Lattice constant a: theory against experiment

Zr5Ge3 (P63/mcm): calculated: HSE06 hybrid DFT 8.042 Å; DFT-LDA 7.955 Å; HSE06+D3 7.952 Å; r2SCAN+D4 8.068 Å; B3LYP 8.146 Å; PBE0 8.064 Å; DFT (PBE) 8.099 Å; r2SCAN meta-GGA 8.08 Å | measured: 7.99 Å (Mn5Si3 type, at 31.2% Ge)
NaCl-type ScSe: calculated: DFT (PBEsol) 5.395 Å; DFT (PBE) 5.482 Å; r2SCAN meta-GGA 5.461 Å; PBE+D3(BJ) 5.404 Å | measured: 5.398 Å (NaCl type, 298 K)
La2O2Te (I4/mmm): calculated: DFT (PBEsol) 4.082 Å; r2SCANh 4.128 Å; HSE06 hybrid DFT 4.118 Å; DFT (PBE) 4.136 Å; DFT-LDA 4.048 Å; LAK 4.18 Å; PBE0 4.119 Å; r2SCAN+D4 4.12 Å | measured: 4.12 Å (tetragonal)
Cs3As5O9 (P31m): calculated: DFT (PBEsol) 8.464 Å; DFT (PBE) 8.719 Å | measured: 8.455 Å (diffraction)
1T-TaS2: calculated: r2SCAN+D3(BJ) 3.363 Å; rev-vdW-DF2 3.35 Å; rVV10 3.41 Å; PBE+D3(BJ) 3.327 Å; r2SCAN+rVV10 3.366 Å | measured: 3.346 Å (1T); 3.365 Å (1T, subcell, modified by charge density waves); 3.36 Å (1T, 298 K, powder X-ray diffraction)
YFe4Al8 (I4/mmm): calculated: DFT (PBE) 8.698 Å; DFT (PBEsol) 8.632 Å | measured: 8.72 Å (CeMn4Al8 type (ordered ThMn12), X-ray diffraction); 8.756 Å (single crystal, single-crystal X-ray diffraction)
LiSr3Be3B3O9F4 (R3m): calculated: r2SCAN meta-GGA 10.47 Å | measured: 10.306 Å (153 K, diffraction)
tetragonal Mo2B: calculated: r2SCAN meta-GGA 5.544 Å; DFT-LDA 5.464 Å | measured: 5.55 Å (C16); 5.547 Å (C16); 5.543 Å (CuAl2 type); 5.54 Å (CuAl2 type (C16))
InSe (R3m): calculated: PBE+D3(BJ) 4.025 Å | measured: 4 Å (γ-3R, single crystal)
SrRh2P2 (I4/mmm): calculated: DFT (PBEsol) 3.908 Å; r2SCAN meta-GGA 3.927 Å; DFT (PBE) 3.96 Å | measured: 3.937 Å (single crystal, 297.9 K, single-crystal X-ray diffraction)
FeSe (P63/mmc): calculated: rev-vdW-DF2 3.766 Å; DFT (PBEsol) 3.728 Å | measured: 3.644 Å (beta, NiAs (B8) type, Se-excess solid solution range, X-ray diffraction)
vacancy-ordered double perovskite Rb2TiCl6 (Fm-3m): calculated: HSE06 hybrid DFT 10.14 Å; DFT (PBE) 10.23 Å; r2SCAN meta-GGA 9.98 Å; DFT (PBEsol) 9.889 Å | measured: 9.94 Å (K2PtCl6 type (J1_1)); 9.92 Å (K2PtCl6 type)
galena (PbS): calculated: DFT-LDA 5.845 Å | measured: 5.936 Å (cubic, 299 K)
Yb5Si3 (P63/mcm): calculated: r2SCAN meta-GGA 8.509 Å | measured: 8.265 Å (Mn5Si3 type); 8.23 Å (Mn5Si3 type)
AlB2-type YB2 (P6/mmm): calculated: r2SCAN+D3 3.286 Å; DFT (PBEsol) 3.274 Å; DFT (PBE) 3.294 Å; DFT-LDA 3.245 Å; rev-vdW-DF2 3.286 Å; PBE0 3.288 Å; HSE06 hybrid DFT 3.286 Å; r2SCAN meta-GGA 3.3 Å | measured: 3.298 Å (hexagonal); 3.3 Å (AlB2 type); 3.304 Å (polycrystal, X-ray diffraction); 3.304 Å (diffraction)
L10 AgSbTe2: calculated: r2SCAN meta-GGA 4.297 Å | measured: 4.29 Å (293 K, diffraction)